Simulation summary

Within r2SCAN+rVV10, BiInS₄ (space group P2/m, monoclinic) is found to have a modulus of elasticity in shear of 16 GPa and a Young's modulus (Y) of 42 GPa.

HoFeO₃ perovskite was studied in hybrid DFT (HSE06) (remark: 4f levels left out), where its calculated band gap equals 3.64 eV. In experiments on it, the optical gap is 2.07 eV (taking the gap as direct, at room temperature, from a Tauc plot of absorbance, on a polycrystal).

Within r2SCAN+DMFT at 600 K with a fixed double counting, paramagnetic, with an assumed rate for phonons, Tc₇Ni₉ (space group I4/mmm, tetragonal) (remark: with mostly assumed scattering) is found to have a DMFT resistivity at 600 K of 28 micro-ohm cm and a DMFT Seebeck coefficient at 600 K of -6.6 uV/K.

Within hybrid DFT (HSE06), Ag₂CdSiSe₂S₂ (space group C2, monoclinic) is found to have a calculated band gap of 1.77 eV.

pyrochlore Y2Ge2O7 (space group Fd-3m) was studied in DD-r2SCANH with spin-orbit coupling, where its energy by which the lowest direct gap exceeds the band gap with the DD-r2SCANH functional equals 0.09 eV.

Fe₅(PO₄)₄ (space group P1̄, triclinic) was studied in r2SCAN+U, where its theoretical density equals 3.76 g cm⁻³ and its decomposition energy ΔE_d (compound minus competing phases) equals 27 meV atom⁻¹.

AgGa₃P₂Se₂ (space group P4̄m2, tetragonal) was studied in DFT (r2SCAN), where its volume per atom equals 22.5 Å³ per atom.

Within r2SCANh, of the electrons alone, at long wavelengths, orthorhombic Ba₂In₂O₅ is found to have an optical birefringence of 0.074 and a real part of the refractive index of 1.978.

tetragonal Sr₂NiMoO₆ was studied in Boltzmann equation in r2SCAN+U (remark: without scattering by spins), where its lattice thermal conductivity anisotropy κ_max/κ_min at room temperature (r2SCAN+U, BTE) equals 1.22, its κ_lat along the lowest-conductivity axis (T = 300 K, BTE, r²SCAN+U) equals 2.48 W/(m·K), its average lattice thermal conductivity at room temperature from the Boltzmann transport equation with r2SCAN+U equals 2.66 W/(m·K) and its average lattice thermal conductivity at room temperature for a grain size of 20 nm (r2SCAN+U) equals 2.03 W/(m·K).

Within r2SCAN+DMFT at 600 K with a fixed double counting, paramagnetic, with an assumed rate for phonons, Rh2FeSn (space group I4/mmm) is found to have a DMFT resistivity at 600 K of 121 micro-ohm cm and a Seebeck coefficient S of the paramagnetic phase at T = 600 K from DMFT of 2 uV/K.

Within hybrid DFT (HSE06), MgCdSi2P4 (space group I-4) (temperature: 300) is found to have a lattice thermal conductivity along the most conductive direction at room temperature from the Boltzmann transport equation with HSE06 of 14.73 W/(m·K), a direction-averaged LTC in the isotopically pure limit at room temperature (phonon BTE at the HSE06 level) of 14.56 W/(m·K), a Γ_4ph/Γ_total of heat-carrying modes (300 K, BTE, HSE06) of 6.7 %, a MFP below which phonons contribute 50% of κ_lat at room temperature (HSE06, BTE) of 300.3 nm, a HSE06 lattice thermal conductivity in the a direction at room temperature from the phonon BTE of 14.73 W/(m·K) and a BTE-calculated LTC along the b axis at room temperature using HSE06 of 14.73 W/(m·K).

Within harmonic phonons in HSE06 (as a correction to r2SCAN's, with PBEsol+U's Born charges), RbGdW₂O₈ (space group C2/c, monoclinic) is found to have a per-axis RMS thermal displacement of O atoms at 298 K from HSE06 of 0.091 Å and a centroid of the O partial phonon DOS (HSE06) of 466 cm⁻¹.

MnTiO3 (space group R3c) was studied in r2SCAN+U, with HSE06's ε∞, where its highest Γ-point phonon frequency including LO–TO splitting equals 788 cm⁻¹ and its static birefringence Δn(0) equals 0.94.

MgSiAsP (space group I2₁2₁2₁, orthorhombic) was studied in hybrid DFT (HSE06), where its net magnetic moment μ equals 0.00 Bohr magnetons per atom.

BaCa6Mg6 (space group Immm) was studied in linear response in r2SCAN, where its electron-phonon coupling parameter λ_el-ph equals 0.34.

The (100) surface of ScHf2Sn (space group P4/mmm) was studied in DFT (r2SCAN), where its surface energy γ equals 1.57 J m-2.

Within DFT (r2SCAN), Rb₄HfO₄(312̄) surface (space group P1̄, triclinic) is found to have a surface energy γ of 0.36 J m-2.

CsInI₂ (space group P2₁/c, monoclinic) was studied in r2SCAN+rVV10, where its formation energy equals -1.12 eV per atom.

LiSc₃O₄ (space group I4/mmm, tetragonal) (spin-orbit: if heavy) was studied in phonons alone in r2SCAN, at 300 K, where its intrinsic (phonon-limited) resistivity ρ_e-ph at room temperature (r²SCAN plus SOC correction, if any) equals 18.13 micro-ohm cm and its r2SCAN electron mean free path at room temperature, including any spin-orbit correction equals 7.1 nm.

Within DFT (r2SCAN), LiNbO2 (space group P63/mmc) is found to have a modulus of elasticity in shear of 111 GPa and a Young's modulus (Y) of 272 GPa.

NdFe₂P₂ (space group I4/mmm, tetragonal) (j: 1.3, double counting: fixed, bands: r2scan, kelvin: 600) was studied in r2SCAN+DMFT at 600 K with J = 1.3 eV and a fixed double counting, paramagnetic, with an assumed rate for phonons, where its DMFT resistivity in the paramagnetic state at 600 K equals 82 micro-ohm cm.

Bi4GeTe7 (space group P-3m1) was studied in phonons at Γ and the response to a field (r2SCAN+rVV10), where its effective polar phonon frequency in energy units equals 15 meV.

Fe2C (space group Pnnm) was studied in DFT (r2SCAN), where its volume per atom equals 9.5 Å³ per atom.

Within ensemble Monte Carlo (on r2SCAN's valleys corrected by HSE06), Li₂SiS₃ (space group Cmc2₁, orthorhombic) (remark: with couplings borrowed from higher states) is found to have a drop in electron drift velocity from its peak to its value at twice the peak field of 8 %, a peak drift velocity v_p of electrons of 0.88 10⁷ cm/s, an electric field to reach 90% of the maximum electron drift velocity of 390 kV/cm, a Monte Carlo electron mobility along the field of 58 cm²/(V s), a mean electron energy ⟨E⟩ (F = 100 kV/cm) of 0.049 eV and an average electron velocity over the first 50 nm at 100 kV/cm of 0.416 10⁷ cm/s.